Calculated properties

Crystal; Space group; System; experimental value; Functional; Computed bandgap energy [eV]
SnPt2S4Se2; P3m1; -; -; rev-vdW-DF2; 0.23
VSe2; P-3m1; spins alternating (0001) planes; -; HSE06+D3(BJ); 0.00
NbMoTi6; P4/mmm; -; -; DFT (PBEsol); 0.00
SrCuSF; P4/nmm; -; band gap = 3.1 eV; hybrid DFT (HSE06); 3.07
Sc8AsP3Te4; R-3m; -; -; HISS; 0.00
rock-salt YAs; Fm-3m; -; -; DFT (r2SCAN); 0.00
Sc8BiSbTe6; Fmm2; -; -; HISS; 0.00
Na3N; Pm-3m; -; -; WC; 0.00
Hf2VWC4; C2/m; -; -; LDA (VWN); 0.00
C6H10S2; P21/c; +1.5% isotropic strain within the (001) plane; -; HISS; 5.38
ScPtCoCu; Pmmm; -; -; PBEsol+DMFT; 0.00
PbBPO5; P3221; -; -; hybrid DFT (HSE06); 6.10
LiScPb2O6; R3; -; -; DFT-LDA; 1.19
1T-PtS2; -; -; band gap = 0.95 eV; CAM-B3LYP; 3.47
SrNiSn3; I4mm; -; band gap = 0 eV (a metal, no gap); hybrid DFT (HSE06); 0.00
Cs4MoS4; P-43m; -; -; HSEsol; 1.45